Computed values

1. Ni, initially FCC: DFT-LDA magnetic moment per atom 0.65 μ_B/atom; vs expt.: saturation moment per atom = 0.6 μB (bulk value)
2. TaVC₂ in P3m1: PET-OMat-S (machine-learned potential) modulus of rigidity (Hill average) 59.17 GPa, Hill Young's modulus E_H 161.4 GPa, elastic stiffness coefficient c11 293.4 GPa, elastic stiffness coefficient c12 206.1 GPa, elastic stiffness coefficient c13 138.5 GPa, elastic stiffness coefficient c33 249.1 GPa
3. Cd3Se2Te in Cmc21, -3.6% uniaxial strain along [100], other dimensions held: r2SCAN meta-GGA (remark: without LO-TO splitting) maximum zone-center phonon frequency (no LO-TO splitting) 196 cm^-1
4. BaSr₂Zr₃O₉ in P3̄m1: rigid-ion Morse (force field) (remark: without LO-TO splitting) maximum zone-center phonon frequency (no LO-TO splitting) 947 cm^-1
5. Ti₂N₂O in Cmc2₁, +2% uniaxial deformation along [100]: DFT (PBE) (remark: doubtful: the k-points may have missed a band edge, or a crossing of bands) electron effective mass m* 0.99 m_0
6. In3PAsSb in Cm: MACE-MPA-0 (machine-learned potential) Debye temperature derived from elastic moduli 209.7 K
7. ordered Cd₀.₅Hg₀.₅Br₂, sheet: DFT-LDA calculated band gap 2.14 eV
8. CsRbLu2Se4 in P1: DFT (PBE) calculated band gap 1.96 eV
9. Ni₂PI in P6̄m2: DFT (PBE) V/N 17.1 Å^3/atom
10. Sc5InN6 in Cmmm, -3% biaxial strain in the (001) plane: DFT-LDA (remark: doubtful: the gap is so narrow that the bands may be crossed or inverted) calculated minimum vertical band gap 0.239 eV
11. ordered NaBiS₁.₅Se₀.₅ in Imm2, -1.6% uniaxial deformation along [001]: DFT (PBE) maximum first-shell S–neighbour separation r_max 3.066 Å, mean strain normal to the load axis 0.164 %
12. ordered CdS₀.₅Se₀.₅ in R3m: vdW-DF2 V/N 29.4 Å^3/atom
13. InAl₂P₂As in Imm2: GFN1-xTB (tight binding) compression modulus 67 GPa
14. L10 NbIr: DFT (PBEsol) (remark: doubtful: it includes the strain energy of another functional's geometry) formation enthalpy -0.53 eV/atom
15. Si3GeN4SeO in P1, +1.5% biaxial strain in the (100) plane: r2SCAN meta-GGA maximum first-shell Se–neighbour separation r_max 2.290 Å, strain perpendicular to the (100) plane -0.517 %
16. rutile MoO₂ in P4₂/mnm: TPSS V/N 11.1 Å^3/atom; vs expt.: volume = 11.02 Å³/atom (diffraction)
17. SnBi2P2I2 in R3m: DFT-LDA V/N 28.1 Å^3/atom
18. rock salt CrN in Fm3̄m: DFT (PBEsol) (remark: not the ground state) density ρ 6.583 g/cc, average nearest-neighbour interatomic distance 2.027 Å, unit-cell parameter a 4.053 Å, average distance from the Cr site to its 6 nearest neighbors 2.027 Å; vs expt.: density = 6.14 g/cm³ (cubic, theoretical density), a = 4.14 Å (cubic B1 rocksalt, paramagnetic, 300 K)
19. TaNbO₅ in P2/m: DFT (PBEsol) V/N 17.0 Å^3/atom
20. Se in R3̄: r2SCAN meta-GGA (remark: doubtful: it includes the strain energy of another functional's geometry) ΔE (vs. P21/c phase) 22.15 meV per atom
21. Pt₄Au₃ in R3m, +3% uniaxial deformation along [0001]: DFT-LDA (remark: doubtful) total energy per atom referenced to zero strain 7.293 meV per atom
22. ordered Mg₀.₅Cd₀.₂₅Zn₀.₂₅O in Pm, (001) in-plane biaxial strain of +2%: DFT (PBEsol) V/N 13.1 Å^3/atom
23. CaCdF₄ in Cmmm: SevenNet-l3i5 (machine-learned potential) (remark: without LO-TO splitting) maximum zone-center phonon frequency (no LO-TO splitting) 431 cm^-1
24. TiSiO4 in F-43m: PBEsol+U (remark: doubtful) orientationally averaged effective hole mass (harmonic average) 1.657 m_0
25. ordered In₀.₅Ga₀.₂₅Al₀.₂₅P in Cm: DFT (PBEsol) (remark: doubtful) relative permittivity ε_r (electronic contribution, averaged over directions) 10.29, orientationally averaged refractive index in the long-wavelength limit 3.207
26. Ta₃WC₂ in P3̄m1, ordering with P3̄m1 symmetry, 12% of pairs unlike: DFT (PBE) electronic density of states near the Fermi level (within about 0.4 eV) 0.329 states/eV per atom
27. ZrMnGa2 in Cmmm: DFT (PBEsol) magnetic moment per atom 0.63 μ_B/atom
28. Sb₂Se₂Te in R3̄m: r2SCAN+D4 calculated band gap 0.31 eV
29. RbF in F-43m: DFT (PBE) calculated minimum vertical band gap 4.939 eV; vs expt.: RbF (rock salt, Fm-3m): band gap = 10.3 eV (mostly low-temperature values)
30. Gd2MnAlO6 in R-3: DFT (PBE) magnetic moment per atom 1.80 μ_B/atom
31. CsKNO₈Cl in I4̄m2: SevenNet-0 (machine-learned potential) elastic stiffness coefficient c11 34.39 GPa, elastic stiffness coefficient c12 16.62 GPa, elastic stiffness coefficient c13 8.42 GPa, elastic stiffness coefficient c33 19.59 GPa, elastic stiffness coefficient c44 -15.22 GPa
32. Ag2Cu3 in R-3m, +1.12% shear strain between [1-100] and [0001]: r2SCAN meta-GGA electronic density of states near the Fermi level (within about 0.2 eV) 0.272 states/eV per atom, total energy per atom referenced to zero strain 0.211 meV per atom, shear component of the stress tensor 0.370 GPa